Simulation summary

Task: estimate the LDA result for a (010)-oriented surface of Ti3ZrN4 (space group C2/m, #12) (thickness t = 7.7 Å).
Answer: E_vac − EF 3.36 eV

Q: What does GGA-PBE give for a (001)-oriented surface of WHfO4 (space group P21, #4) (thickness t = 5.2 Å)?
A: The E_vac − EF is 2.52 eV.

Task: estimate the RPBE result for a (001)-oriented surface of simple cubic Ge (space group Pm-3m, #221) (thickness t = 16.3 Å).
Answer: E_vac − EF 4.00 eV
In the lab, Ge (diamond, Fd-3m) shows a work function of 4.7 eV ((001) face, UPS).

Task: estimate the PBE+D3(BJ) result for a 2D sheet of TiSSe (space group P3m1, #156) (1L) (remark: doubtful).
Answer: E_vac − EF 5.39 eV

Task: estimate the LDA result for a (001) film of NiSi (about 9 Å thick, with Fe for the outermost Ni) (remark: doubtful).
Answer: E_vac − EF 4.76 eV

Task: estimate the LDA result for a (001)-oriented surface of Zr (space group Fm-3m, #225) (thickness t = 6.8 Å).
Answer: E_vac − EF 4.00 eV
Experiment gives Zr (α, P63/mmc) a work function of 4.05 eV.

Q: What does GGA-PBE give for a (100)-oriented surface of AlAg2SrSb (space group I4mm, #107) (thickness t = 4.4 Å)?
A: The E_vac − EF is 3.52 eV.

Q: What does LDA give for a 2D sheet of YCI (space group C2/m, #12) (2 layers thick)?
A: The E_vac − EF is 4.68 eV.

Q: What does LDA give for a (11-20)-oriented surface of IrMo (space group P-6m2, #187) (thickness t = 8.2 Å)?
A: The E_vac − EF is 4.83 eV.

Q: What does r²SCAN give for a (10-10)-oriented surface of Rh2Th (space group P63/mmc, #194) (thickness t = 4.0 Å)?
A: The E_vac − EF is 3.23 eV.

Q: What does r²SCAN give for a (110)-oriented surface of Hf3CN2 (space group I4/mmm, #139) (thickness t = 9.2 Å)?
A: The E_vac − EF is 2.40 eV.

Q: What does GGA-PBEsol give for a (110)-oriented surface of Pt3Cs2S2Se2 (space group Fmm2, #42) (thickness t = 8.4 Å)?
A: The E_vac − EF is 4.18 eV.

Task: estimate the GGA-PBE result for a (111) film of NbCd3 (about 12 Å thick, with Pb for the outermost Cd).
Answer: E_vac − EF 3.85 eV

Task: estimate the LDA result for a (0001)-oriented surface of Fe2O3 (space group R-3c, #167) (thickness t = 8.9 Å).
Answer: E_vac − EF 4.13 eV
In the lab, it shows a work function of 4.5 eV (α, single crystal, (0001) face, ion-bombarded surface).

Task: estimate the GGA-PBE result for the (100) surface of RhCuAl4 (space group I422) (12.1 Å film).
Answer: E_vac − EF 4.23 eV

Task: estimate the GGA-PBE result for a (100) film of TiMoSi2 (about 8 Å thick (on the ordered crystal's own axes)).
Answer: E_vac − EF 4.29 eV